| crystal | symmetry | system | method | remark | result | lab value |
|---|---|---|---|---|---|---|
| PuAl3 | Pm-3m | - | SCAN+rVV10 | not the ground state | volume per atom 18.8 Å^3/atom | - |
| SrAlGeH | P3m1 | +1% biaxial strain in the (10-10) plane | GGA-PBEsol | without LO-TO splitting | top zone-centre optical mode 1207 cm⁻¹ | unstrained SrAlGeH (P3m1): highest zone-centre phonon = 1250 cm⁻¹ (powder, infrared and inelastic neutron scattering) |
| Ca3P2O8 | Cmce, No. 64 | - | CAM-B3LYP | - | computed lowest direct bandgap 9.146 eV | - |
| SnSi2O6 | C222, No. 21 | -2.4% biaxial strain in the (001) plane | GGA-PBEsol | - | hole effective mass (harmonic mean over directions) 1.825 m0; strain energy per atom 5.488 meV per atom; half-trace of the in-plane stress tensor (compression negative) -2.140 GPa | - |
| W-Fe-Co-Al compound WFeCo4Al2 | R-3m, No. 166 | - | MACE-MPA-0 (machine-learned potential) | - | bulk modulus 238 GPa | - |
| C50H48N6Se2 | P-1 | - | mBEEF | - | hole effective mass (harmonic mean over directions) 2.701 m0 | - |
| Ga5Al3Se7S | P3m1, No. 156 | - | rev-vdW-DF2 | - | average electron effective mass 0.20 m0 | - |
| zinc indium aluminum oxide (Zn4InAlO7) | P6_3/mmc, No. 194 | -2.4% uniaxial strain along [1-100] | r²SCAN | - | volume per atom 11.5 Å^3/atom | - |
| Co2HfSi2 | I4/mmm | +2% uniaxial strain along [110] | HSE | - | electronic DOS in a window of about ±0.2 eV centered on the Fermi energy 0.290 states/eV per atom | - |
| Nb-Tl compound Nb8Tl | I4/mmm, No. 139 | - | WC | - | electronic DOS in a window of about ±0.2 eV centered on the Fermi energy 1.069 states/eV per atom | - |
| zirconium oxide (Zr3O) | R-3c, No. 167 | +1% biaxial strain in the (11-20) plane | r²SCAN | - | volume per atom 18.2 Å^3/atom | unstrained Zr3O (R-3c): volume = 17.83 Å³/atom (diffraction) |
| La-Y compound LaY4 | Cmmm, No. 65 | - | PET-OMat-S (machine-learned potential) | - | VRH shear modulus G 17.11 GPa; isotropic Young's modulus in the Voigt–Reuss–Hill (VRH) scheme 43.42 GPa; total-energy difference E − E_R-3m 12.96 meV per atom; ν_H 0.269; longitudinal sound velocity v_l (polycrystalline) 3.325 km/s; v_t (polycrystal) 1.870 km/s | - |